Formula, Space group, System, Theory, Result, measured
tetragonal ordered Mg0.25Hg0.25Zn0.5Te, P-4m2, uniaxial strain ε = -0.75% along [100], DFT (PBEsol), hole mass (harmonic mean over directions) 0.157 m_e, -
trigonal Ge2Y2Te5, P-3m1, (0001) in-plane biaxial strain of +1.5%, rVV10, lowest optical phonon at the zone centre (negative if imaginary) -57.95 cm⁻¹, -
monoclinic Ag5CoSi2O8, C2, -, PBE+U, lattice constant a 7.634 Å; lattice constant b 8.582 Å; lattice constant c 6.913 Å; β of the conventional cell 90.30 °, -
hexagonal rhenium(VI) oxide, P6_322, (0001) in-plane biaxial strain of -1.5%, MACE-MPA-0 (machine-learned potential), volume 11.7 Å³ per atom, unstrained ReO3 (Pm-3m): volume 13.02 Å³/atom (diffraction)